Crystal & Space group & System & Theory & Remark & Result & experiment \\
\hline
rhombohedral rubidium cadmium indium antimonide (Rb$_{4}$Cd$_{7}$In$_{3}$Sb$_{13}$) & R3m, rhombohedral & - & r²SCAN+rVV10 & - & bulk modulus B$_{0}$ 40 GPa & - \\
CdGeP$_{2}$ chalcopyrite & - & - & r2SCAN & - & ΔH$_{f}$ -0.17 eV per atom & formation enthalpy -97.2 kJ/mol, or -0.252 eV/atom \\
Mg3VSe4 & Pm-3m & - & r²SCAN+rVV10 & - & total magnetic moment per atom 0.00 μ_B/atom & - \\
monoclinic PtGaIrSiS$_{2}$ & P2$_{1}$, monoclinic & gap: own, wavelength: 248, thickness: 500 & r²SCAN with independent particles and HSE06's gap & - & polarization-dependent absorption edge shift 0.13 eV; α(248 nm) 120.48 per μm; photovoltaic efficiency limit for an absorber thickness of 500 nm 27.1 %; ε$_{∞}$ (IPA) 13.46 & - \\
Zn₂AsBr & I4̄2d & - & HSE06 & - & calculated E$_{g}$^dir 2.30 eV & - \\
monoclinic zinc tantalum molybdenum oxide (ZnTaMo$_{3}$O$_{8}$) & P2$_{1}$, monoclinic & - & r²SCAN+U & - & calculated electronic band gap 2.35 eV & - \\
rhombohedral titanium vanadium molybdenum carbide (Ti$_{2}$VMoC$_{4}$) & R$\bar{3}$m, rhombohedral & - & r2SCAN & - & average volume per atom 9.8 Å³/atom & - \\
RhTe2 & P-3m1 & - & LDA & - & average volume per atom 22.9 Å³/atom & RhTe2 (Pa-3): volume 22.27 Å³/atom (diffraction) \\
Cu2Se3 & Fdd2 & - & r²SCAN+rVV10, from the optical spectrum & - & Drude plasma frequency 2.80 eV & - \\
rhombohedral copper tantalum oxide (CuTaO$_{3}$) & R$\bar{3}$c, rhombohedral & - & r²SCAN+rVV10 & - & average volume per atom 10.9 Å³/atom & - \\
orthorhombic rubidium praseodymium cadmium sulfide (RbPrCdS$_{3}$) & Cmcm, orthorhombic & - & HSE06 & 4f levels left out & calculated E$_{g}$^dir 3.44 eV & - \\
chalcopyrite ZnGeP$_{2}$ & - & - & r2SCAN & - & density 4.17 g/cm3; formation energy with respect to competing phases -40 meV atom⁻¹; cohesive energy of the solid 3.32 eV per atom & density 4.17 g/cm³ (chalcopyrite) \\
hexagonal Be$_{4}$SeO$_{7}$ & P6$_{3}$mc, hexagonal & temperature: 300 & HSE06 & - & phonon thermal conductivity in the direction of highest conductivity at 300 K from HSE06 Boltzmann transport calculations 59.45 W/(m·K); isotopically pure mean κ$_{L}$ at 300 K (HSE06, BTE) 58.82 W/(m·K); four-phonon scattering fraction for heat-carrying phonons at 300 K (BTE, HSE06) 2.2 %; phonon mean free path at 50% cumulative lattice thermal conductivity at 300 K (BTE, HSE06) 189.5 nm; κ$_{L}$ along a at 300 K (HSE06, BTE) 59.45 W/(m·K); lattice thermal conductivity κ$_{b}$ at 300 K from HSE06 BTE calculations 59.45 W/(m·K) & - \\
tetragonal rubidium gold hydride (RbAuH$_{3}$) & I4/mmm, tetragonal & (211) surface plane & r²SCAN+rVV10 & - & specific surface energy 0.36 J m-2 & - \\
KAu5 & P6/mmm & - & r2SCAN & - & ΔH$_{f}$ -0.25 eV per atom & - \\
CaNiCuP2 & P4/nmm & - & r2SCAN & - & total magnetic moment per atom 0.00 μ_B/atom & - \\
cubic cobalt titanium telluride (CoTiTe) & F$\bar{4}$3m, cubic & - & r²SCAN, from the Fermi surface & - & average plasma frequency ω$_{p}$ 2.84 eV & - \\
rhombohedral iron aluminum nitride (Fe$_{3}$Al$_{7}$N$_{10}$) & R3m, rhombohedral & - & r2SCAN & the magnetic order is undecided & total magnetic moment per atom 0.00 μ_B/atom & - \\
trigonal VBO$_{4}$ & P3$_{1}$21, trigonal & - & r²SCAN+U & - & average volume per atom 11.8 Å³/atom & - \\
tetragonal LaThRu$_{2}$As$_{2}$O$_{2}$ & P4mm, tetragonal & - & linear response in r²SCAN & - & electron-phonon coupling constant λ 0.22 & - \\
monoclinic Ni$_{2}$Ge$_{3}$O$_{8}$ & C2/m, monoclinic & - & r²SCAN+U & - & density 5.79 g/cm3; formation energy with respect to competing phases 78 meV atom⁻¹ & - \\
tetragonal niobium vanadium oxide (Nb$_{3}$V$_{5}$O$_{20}$) & P4/n, tetragonal & - & r²SCAN+U & without LO-TO splitting & highest-frequency Γ mode without LO–TO splitting 1038 cm⁻¹ & - \\
monoclinic SOF$_{2}$ & P2$_{1}$/c, monoclinic & - & r²SCAN, with a whole hole & - & X-ray absorption cross section at the first maximum of the sulfur K edge in the full-core-hole approximation 0.735 Mb; energy of the first absorption maximum at the sulfur K edge in the full-core-hole (FCH) approximation 2477.1 eV; first inflection point of the S K-edge with a full core hole 2476.5 eV; energy of the strongest S K-edge peak (full core hole) 2477.1 eV & - \\
cubic yttrium gallium chromium oxide (Y$_{3}$Ga$_{3}$Cr$_{2}$O$_{12}$) & Ia$\bar{3}$d, cubic & - & r2SCAN & - & bulk modulus B$_{0}$ 177 GPa & - \\
trigonal HfTa$_{8}$Pt$_{8}$AuAl$_{9}$(10$\bar{1}$0) surface & P31m, trigonal & - & r2SCAN & - & work function 4.37 eV & - \\
MnCoSi3 & Pbcn & - & r2SCAN & - & total magnetic moment per atom 0.00 μ_B/atom & - \\
orthorhombic intermetallic Na$_{3}$SnBi$_{2}$ & Fmm2, orthorhombic & - & r²SCAN+rVV10 & - & calculated electronic band gap 0.00 eV & - \\
hexagonal WMoTe$_{2}$Se$_{2}$ & P$\bar{6}$m2, hexagonal & - & HSE06+D3 & - & calculated E$_{g}$^dir 1.35 eV; density 9.20 g/cm3; formation energy with respect to competing phases 29 meV atom⁻¹ & - \\
hexagonal zirconium aluminum carbide (ZrAl$_{3}$C$_{3}$) & P6$_{3}$/mmc, hexagonal & - & r2SCAN & - & smallest principal plasma frequency ħω_p 0.94 eV; intermediate-to-maximum principal plasma frequency ratio 1; solar absorptance of a flat surface 57 %; visible light transmittance of a film 10 nm thick 61 %; plasmonic quality factor −ε$_{1}$/ε$_{2}$ at 633 nm 0.00; optical reflectance for 633 nm light 20 % & - \\
CdGa2SiP4 & P-42m & - & r2SCAN & - & bulk modulus B$_{0}$ 84 GPa & - \\
hexagonal scandium hafnium indium nitride (ScHfInN) & P$\bar{6}$m2, hexagonal & - & r2SCAN & - & phonon-limited resistivity at 300 K along the most conductive direction (r2SCAN) 9.45 uOhm cm; resistivity anisotropy ρ$_{max}$/ρ$_{min}$ (r2SCAN) 13.84; electrical resistivity due to phonon scattering at 77 K, calculated with Ziman's formula and the r2SCAN functional 1.80 uOhm cm; temperature coefficient of the phonon-limited resistivity at 300 K in r2SCAN 0.399 % per K; Drude relaxation time at 300 K (r2SCAN) 22.4 fs; Drude plasma frequency calculated with r2SCAN 3.99 eV & - \\
Pd2TiO6 & P42/mnm & - & r²SCAN+U & - & ΔH$_{f}$ -1.44 eV per atom & - \\